Simulation summary

According to DFT-r2SCAN, TiMo intermetallic (Pm3̄m) has a mean density of states in a window of roughly ±0.2 eV centred on E_F of 1.711 states/eV per atom, an avg. Fermi velocity v_F of 4.272 10⁵ m/s, an intraband plasma frequency ω_p (isotropic average) of 8.529 eV and a product of resistivity and electron mean free path, averaged over directions of 3.677 10⁻¹⁶ Ω m². At the DFT-PBEsol level, CuAl3 (I4/mmm) shows a mean density of states in a window of roughly ±0.2 eV centred on E_F of 0.343 states/eV per atom, an avg. Fermi velocity v_F of 12.68 10⁵ m/s, an intraband plasma frequency ω_p (isotropic average) of 10.43 eV, a basal-plane Drude plasma energy ħω_p of 10.61 eV, a free-carrier plasma energy in the c direction of 10.07 eV and a product of resistivity and electron mean free path, averaged over directions of 6.178 10⁻¹⁶ Ω m². According to PW91, B2 RuAl (Pm-3m) has a mean density of states in a window of roughly ±0.2 eV centred on E_F of 0.814 states/eV per atom, an avg. Fermi velocity v_F of 5.441 10⁵ m/s, an intraband plasma frequency ω_p (isotropic average) of 7.658 eV and a product of resistivity and electron mean free path, averaged over directions of 5.687 10⁻¹⁶ Ω m². At the DFT-r2SCAN level, TaWAl₆ intermetallic (Cmmm) shows a mean density of states in a window of roughly ±0.2 eV centred on E_F of 0.321 states/eV per atom, an isotropic shear modulus μ (Hill approximation) of 104.9 GPa, an E_VRH of 255.5 GPa, a ν (Hill average) of 0.218, an isotropic aggregate V_P of 6.366 km/s and a v_t (polycrystal) of 3.825 km/s. According to optB88-vdW, fluorite-type AuIn₂ (at 3 GPa) has a mean density of states in a window of roughly ±0.2 eV centred on E_F of 0.340 states/eV per atom and an avg. Fermi velocity v_F of 11.81 10⁵ m/s. According to DFT-PBEsol, TaAl₂ intermetallic (Fmmm) (on the lattice of TaW2) has a mean density of states in a window of roughly ±0.2 eV centred on E_F of 0.510 states/eV per atom and an avg. Fermi velocity v_F of 6.717 10⁵ m/s. At the DFT-PBE level, CaAl2Ga2 (P-3m1) (on the lattice of CaAl2Si2) shows a mean density of states in a window of roughly ±0.2 eV centred on E_F of 0.551 states/eV per atom. At the DFT (LDA) level, TaNb₂ intermetallic (Fd3̄m) shows a mean density of states in a window of roughly ±0.2 eV centred on E_F of 0.737 states/eV per atom. At the WC level, AlB2-type scandium diboride (+0.75% shear strain between [11-20] and [1-100]) shows a mean density of states in a window of roughly ±0.2 eV centred on E_F of 0.307 states/eV per atom and an avg. Fermi velocity v_F of 6.031 10⁵ m/s. At the DFT-PBEsol level, SrAg5 (P6/mmm) shows a mean density of states in a window of roughly ±0.2 eV centred on E_F of 0.414 states/eV per atom, an intraband plasma frequency ω_p (isotropic average) of 6.440 eV, a basal-plane Drude plasma energy ħω_p of 5.478 eV, a free-carrier plasma energy in the c direction of 8.026 eV, a product of resistivity and electron mean free path, averaged over directions of 11.43 10⁻¹⁶ Ω m² and an ab-plane ρ × λ of 14.48 10⁻¹⁶ Ω m². At the DFT-PBE level, TiAl (P-3m1) shows a mean density of states in a window of roughly ±0.2 eV centred on E_F of 0.774 states/eV per atom and an avg. Fermi velocity v_F of 3.651 10⁵ m/s. At the DFT (LDA) level, β′-CuZn (-1% biaxial strain in the (111) plane) shows a mean density of states in a window of roughly ±0.2 eV centred on E_F of 0.240 states/eV per atom and an avg. Fermi velocity v_F of 13.04 10⁵ m/s. According to DFT (LDA), fluorite-type PtGa₂ (on the lattice of AuGa2) has a mean density of states in a window of roughly ±0.2 eV centred on E_F of 0.453 states/eV per atom and an avg. Fermi velocity v_F of 9.006 10⁵ m/s. At the DFT-PBE level, titanium tantalum carbide (TiTaC₂) (P4/mmm) (on the lattice of ZrTaC2) shows a mean density of states in a window of roughly ±0.2 eV centred on E_F of 0.341 states/eV per atom and an avg. Fermi velocity v_F of 6.208 10⁵ m/s. At the PBEsol+SOC level, face-centered cubic iridium (+1.2% uniaxial strain along [001]) shows a mean density of states in a window of roughly ±0.2 eV centred on E_F of 0.922 states/eV per atom, an avg. Fermi velocity v_F of 7.307 10⁵ m/s, a strain energy of 2.940 meV per atom and a tension-positive uniaxial stress of 5.681 GPa. At the DFT (LDA) level, TaNb2C3 (P-3m1) shows a mean density of states in a window of roughly ±0.2 eV centred on E_F of 0.335 states/eV per atom. According to DFT-r2SCAN, hcp lanthanum metal (P6₃/mmc) has a mean density of states in a window of roughly ±0.2 eV centred on E_F of 1.782 states/eV per atom, an intraband plasma frequency ω_p (isotropic average) of 4.885 eV, a basal-plane Drude plasma energy ħω_p of 4.574 eV, a free-carrier plasma energy in the c direction of 5.454 eV, a product of resistivity and electron mean free path, averaged over directions of 9.577 10⁻¹⁶ Ω m² and an ab-plane ρ × λ of 11.58 10⁻¹⁶ Ω m². According to DFT-r2SCAN, LaNi2P2 (I4/mmm) has a mean density of states in a window of roughly ±0.2 eV centred on E_F of 0.374 states/eV per atom. At the vdW-DF-cx level, GeCoSi (F4̄3m) shows a mean density of states in a window of roughly ±0.2 eV centred on E_F of 0.457 states/eV per atom and an avg. Fermi velocity v_F of 6.134 10⁵ m/s. At the DFT-r2SCAN level, rock-salt scandium monoantimonide (Fm3̄m) shows a mean density of states in a window of roughly ±0.2 eV centred on E_F of 0.145 states/eV per atom, an intraband plasma frequency ω_p (isotropic average) of 2.629 eV and a product of resistivity and electron mean free path, averaged over directions of 49.88 10⁻¹⁶ Ω m². According to PW91, lanthanum iridium silicide (LaIrSi₃) (I4mm) (-2% biaxial strain in the (001) plane) has a mean density of states in a window of roughly ±0.2 eV centred on E_F of 0.310 states/eV per atom, a strain energy of 10.08 meV per atom and a ⟨σ_∥⟩ (tension positive) of -4.583 GPa. According to DFT-r2SCAN, AuCu3-type YSn3 (Pm-3m) (remark: doubtful) has a mean density of states in a window of roughly ±0.2 eV centred on E_F of 0.465 states/eV per atom. At the DFT (LDA) level, HfTiC (R3m) shows a mean density of states in a window of roughly ±0.2 eV centred on E_F of 0.545 states/eV per atom and an avg. Fermi velocity v_F of 3.371 10⁵ m/s. According to PW91, AlB2-type hafnium diboride has a mean density of states in a window of roughly ±0.2 eV centred on E_F of 0.102 states/eV per atom. At the DFT-PBE level, cubic trivanadium silicide (at 6 GPa) shows a mean density of states in a window of roughly ±0.2 eV centred on E_F of 1.497 states/eV per atom. At the DFT-r2SCAN level, hcp elemental cadmium (at 4 GPa) shows a mean density of states in a window of roughly ±0.2 eV centred on E_F of 0.232 states/eV per atom and an avg. Fermi velocity v_F of 12.96 10⁵ m/s. At the LDA+SOC level, RuAl₆ intermetallic (R3̄) shows a mean density of states in a window of roughly ±0.2 eV centred on E_F of 0.269 states/eV per atom. According to DFT (LDA), ScPd2Ga (Fm-3m) has a mean density of states in a window of roughly ±0.2 eV centred on E_F of 0.476 states/eV per atom and an avg. Fermi velocity v_F of 6.212 10⁵ m/s. According to AM05, TaMo2N3 (P-62m) has a mean density of states in a window of roughly ±0.2 eV centred on E_F of 0.521 states/eV per atom. According to DFT-PBEsol, CuAl intermetallic (R3̄m) has a mean density of states in a window of roughly ±0.2 eV centred on E_F of 0.312 states/eV per atom, an isotropic shear modulus μ (Hill approximation) of 49.24 GPa, an E_VRH of 129.3 GPa, an elastic stiffness coefficient c11 of 161.1 GPa, an elastic stiffness coefficient c12 of 86.93 GPa and an elastic stiffness coefficient c13 of 80.30 GPa. In the lab, CuAl (C2/m) shows a Young's modulus of 155 GPa. At the DFT-PBE level, SrPd₅ intermetallic (P6/mmm) shows a mean density of states in a window of roughly ±0.2 eV centred on E_F of 0.971 states/eV per atom. At the DFT-PBEsol level, tantalum zirconium titanium nitride (TaZr₂TiN₄) (P4/mmm) (on the lattice of HfZr2TiN4) shows a mean density of states in a window of roughly ±0.2 eV centred on E_F of 0.393 states/eV per atom.